DFT results

According to PBEsol, quasi-harmonic to first order, hexagonal ScHfAl₃C₄ (P6₃mc) has an α_L (directional mean, 300 K, PBEsol) of 6.8 10⁻⁶/K, an average α_L (PBEsol, 300–1000 K) of 8.4 10⁻⁶/K, a mode-averaged Grüneisen parameter at 300 K calculated with the PBEsol functional of 1.46 and a PBEsol temperature derivative of pressure at constant volume at 300 K of 3.68 MPa/K.

As measured, ThC2 (C2/c) has a volume of 14.69 Å³/atom (diffraction). At the PBEsol level, trigonal thorium dicarbide (P3₁21) shows a volume of 15.0 Å^3/atom.

According to PBEsol, tetragonal Sc₃Ru (I4̄2m) has a charge-current spin polarization P_j (majority spin positive) of 0.0 %.

At the r2SCAN+rVV10 level, Ge3As4 (P-43m) shows a formation energy of -0.01 eV per atom.

According to r2SCAN, averaged at 300 K, NaZn3GaO5 (P1) has a direction-averaged hole mass of 2.62 mₑ.

According to PBEsol, hexagonal Zr₅NiBi₃ (P6₃/mcm) has a PBEsol orientation-averaged coefficient of linear thermal expansion α at 300 K in the full quasiharmonic approximation of 11.5 10⁻⁶/K and a PBEsol percentage of the other modes' thermal expansion cancelled at 300 K by phonons that stiffen on expansion of 0.0 %.

Experimentally, CsSnI3 (Pnma) has a volume of 43.59 Å³/atom (300 K, diffraction). According to r²SCAN, CsSnI3 (Pmmm) has a volume of 47.1 Å^3/atom.

According to r²SCAN, cubic potassium hexahydridoplatinate (Fm3̄m) has a differential Raman cross-section per unit volume of the most intense peak between 1800 and 2800 cm⁻¹ of 292.9 10⁻⁹ per cm and steradian.

According to PBE, orthorhombic HfCrB₄ (Cmmm) has a maximum atomic magnetic moment μ_max of 0.71 μ_B, a magnetization of 0.00 T, an absolute spin polarisation at the Fermi level of 0.0 % and an energy of the lowest non-ferromagnetic order relative to the ferromagnetic state of -28 meV per magnetic atom.

At the PBEsol level, rhombohedral Li₂PdCu₂ (R3̄m) shows a total magnetic moment per atom of 0.00 μ_B/atom.

At the HSE06 level, RbAlF4 (P4/mbm) shows a computed smallest direct gap of 9.66 eV.

According to r²SCAN, orthorhombic SrMg₂Ge₂O₇ (Cmcm) has a mass density of 3.76 g/cm^3, a decomposition energy (negative if stable) of 46 meV/atom and a crystal binding energy relative to isolated atoms of 5.24 eV per atom.

According to r²SCAN, cubic MgPtAl (F4̄3m) has a mass density of 7.39 g/cm^3, a decomposition energy (negative if stable) of 141 meV/atom, a crystal binding energy relative to isolated atoms of 4.44 eV per atom and a DOS(E_F) of 0.43 per eV per atom.

At the r²SCAN level, cubic PaON (F4̄3m) shows a formation energy of -3.01 eV per atom.

According to r²SCAN, ThCoP (P-6m2) has a volume of 18.1 Å^3/atom.

In the lab, V2O5 (Pmmn) shows an electronic permittivity of 4. According to r²SCAN, B-vanadium pentoxide has a clamped-ion dielectric permittivity ε(∞) of 7.94, a wavenumber of the softest optical phonon of 103 cm⁻¹, a highest Γ-point phonon frequency including LO–TO splitting of 1008 cm⁻¹ and a wavenumber span over which the real part of the dielectric function ε_1 is negative, within 770 to 1250 cm⁻¹ of 0 cm⁻¹.

According to r²SCAN, orthorhombic TiVH₃ (Cmmm) (NSP calculation) has a formation energy of -0.33 eV per atom.

According to an independent-particle absorption spectrum (r2SCAN+rVV10, shifted to HSE06's gap), tetragonal BaHfN₂ (P4/nmm) has an electronic contribution to the relative permittivity at the independent-particle level of 6.26, a long-wavelength birefringence in the independent-particle approximation of 0.121, a static refractive index in the independent-particle approximation of 2.50, a variation of the optical absorption onset with polarisation of 0.50 eV and a computed absorption onset relative to the band gap of 0.05 eV.

According to the Hubbard-I limit (on PBEsol, with multiplets scaled to measurement), cubic LiGdIrH₆ (F4̄3m) has a valence state of the f-block ion (Hubbard-I limit) of 3 and a Hubbard-I charge-transfer energy Δ_CT (filled bands → f shell) of 3.4 eV.

In experiments on SnO2 (P42/mnm), the formation enthalpy is -577.6 kJ/mol, or -1.995 eV/atom (298 K). According to r2SCAN+rVV10, rutile SnO2 (P42/mnm) has a formation energy of -1.95 eV per atom.

According to PBEsol, trigonal Rb₃Nb₃O₆(BO₃)₂ (P31m) has a mass density of 4.61 g/cm^3.

According to r²SCAN, hexagonal Ra₃Co(CN)₃ (P6₃/m) has a formation energy of -0.62 eV per atom.

At the r²SCAN level, LuTi2O5Br (Cm) shows a total magnetic moment per atom of 0.00 μ_B/atom.

According to r2SCAN, averaged at 300 K, rhombohedral sodium antimony disulfide (R3̄m) has a direction-averaged hole mass of 1.04 mₑ.